First-principles data

Compound  Space group  Case  expt.  Functional  Remark  Result
ScKSeTe  R3m  -  -  r²SCAN+D3(BJ)-ATM  -  relative permittivity εr (electronic contribution, averaged over directions) 6.626; orientationally averaged refractive index in the long-wavelength limit 2.574
LuSeF  Cmcm  -  -  PET-MAD-S 1.6 (machine-learned potential)  -  volume per atom 20.4 Å^3/atom
AgCuAl4  P4/mcc  on the lattice of IrCuAl4  -  GGA-PBEsol  -  mean density of states in a window of roughly ±0.4 eV centred on EF 0.352 states/eV per atom
Sn3Si2Ge  Imm2  -1.5% biaxial strain in the (001) plane  -  GFN1-xTB (tight binding)  -  volume per atom 27.2 Å^3/atom
AgAuSc  I4mm  -2% [110] uniaxial strain  -  LDA  -  volume per atom 17.2 Å^3/atom
MoTiW2Te8  Pmm2  -  -  r²SCAN+rVV10  -  ΔHf -0.27 eV atom⁻¹
zinc-blende SnGe  -  -0.75% (110) biaxial strain  -  r²SCAN  -  calculated density 5.586 g/cm³; mean nearest-neighbour distance 2.639 Å; shortest Ge–neighbor distance in the first coordination shell 2.639 Å; maximum distance from Ge to its first-shell neighbors 2.648 Å; ε⊥ (normal to the (110) plane) 0.393 %
CrAuO2  Cmcm  -  -  HSE06  -  theoretical Eg 2.34 eV
MgSiPAs  I212121  -  -  r²SCANh  -  theoretical Eg (direct) 2.015 eV
GaCd2KSe4  I-4  -  -  r²SCAN  doubtful  relative permittivity εr (electronic contribution, averaged over directions) 5.835; orientationally averaged refractive index in the long-wavelength limit 2.416
hollandite titanium(IV) oxide  -  -  TiO2 (phase not stated): band gap 3.0 eV (298 K)  HSE06  -  theoretical Eg 4.21 eV
WYO4  Cmmm  -  -  PET-OMAD-S (machine-learned potential)  without LO-TO splitting  top zone-centre optical mode 772 cm-1
In5NP2As2  R3m  pressurized to 1 GPa  -  GFN1-xTB (tight binding)  -  volume per atom 24.5 Å^3/atom
AuRb2I  Fm-3m  -  -  GGA-PBEsol  -  elastic stiffness coefficient c44 7.14 GPa; Voigt-Reuss-Hill Poisson ratio ν_VRH 0.266; polycrystalline longitudinal sound velocity 2.142 km/s; transverse sound velocity vt of the polycrystalline aggregate 1.210 km/s; elastic-constant Debye temperature TD 119.8 K
AlCa2Si3  Imm2  -  -  PET-OMat-S (machine-learned potential)  -  K0 58 GPa
InPbAgS3  Cm  -  -  GGA-PBEsol  doubtful  electron effective mass m* 0.43 m0
CaNaAsO4  I-4  -  -  GGA-PBEsol  -  elastic stiffness coefficient c33 39.09 GPa; elastic stiffness coefficient c44 10.37 GPa; Voigt-Reuss-Hill Poisson ratio ν_VRH 0.366; polycrystalline longitudinal sound velocity 4.415 km/s; transverse sound velocity vt of the polycrystalline aggregate 2.029 km/s; elastic-constant Debye temperature TD 261.1 K
GaCd2AgSe3S  Cm  -  -  r²SCAN  doubtful  total (electronic + ionic) dielectric constant 10.1
GaNb4C2P  P-6m2  -  -  optB88-vdW  -  mean density of states in a window of roughly ±0.2 eV centred on EF 0.386 states/eV per atom
zinc aluminum telluride  P-42m  -  -  r²SCAN  -  volume per atom 30.8 Å^3/atom
Ti2HfBi  P4/mmm  -  -  GGA-PBEsol  -  elastic stiffness coefficient c13 73.70 GPa; elastic stiffness coefficient c33 195.6 GPa; elastic stiffness coefficient c44 74.05 GPa; Voigt-Reuss-Hill Poisson ratio ν_VRH 0.294
PtSnHfS6  P312  -  -  r²SCAN+rVV10  doubtful  electron effective mass m* 1.01 m0
Na2CsNbO4  I-42m  -  -  r²SCAN+D3(BJ)  -  ΔHf -2.40 eV atom⁻¹
Si2C3  I-4m2  pressurized to 5 GPa  -  r²SCAN  -  volume strain εV -1.951 %
dimagnesium titanate  C2/m  -  Mg2TiO4 (alloy, Fd-3m): highest zone-centre phonon 728 cm⁻¹ (Raman spectroscopy)  GGA-PBEsol  without LO-TO splitting  top zone-centre optical mode 726 cm-1
CoTiGe  P63/mmc  -  -  PBEsol+DMFT  -  largest paramagnetic-state d-shell local moment at long times 0.218 Bohr magnetons; largest instantaneous d-shell magnetic moment 1.607 Bohr magnetons; mass enhancement m*/m 1.389
ZrSnSi2CGe3  Cm  -  -  PET-MAD-S 1.6 (machine-learned potential)  -  Voigt–Reuss–Hill shear modulus 41.55 GPa; E_Hill 106.3 GPa; Voigt-Reuss-Hill Poisson ratio ν_VRH 0.280; polycrystalline longitudinal sound velocity 5.163 km/s; transverse sound velocity vt of the polycrystalline aggregate 2.856 km/s; elastic-constant Debye temperature TD 347.8 K
CdNaKO2  C2/m  -  -  MACE-MPA-0 (machine-learned potential)  without LO-TO splitting  top zone-centre optical mode 440 cm-1
InCuAgMg  F-43m  -  -  PET-MAD-S 1.6 (machine-learned potential)  -  K0 81 GPa
Fe2CoSn3  Cmmm  -  -  r²SCAN  -  calculated density 7.988 g/cm³; mean nearest-neighbour distance 2.668 Å; unit-cell edge length a 5.283 Å; b-axis lattice constant 9.196 Å; c-axis lattice parameter 4.509 Å; average nearest-neighbor distance at the 10-coordinate Fe site 2.677 Å
Ga2Ti2La  I4/mmm  in the unit cell of LaSc2Ga2  -  PET-OMat-S (machine-learned potential)  without LO-TO splitting  top zone-centre optical mode 195 cm-1
Cd5Se3Te2  R3m  -  -  Stillinger-Weber (force field)  -  softest optical mode frequency at q = 0 (negative if unstable) 34.07 cm-1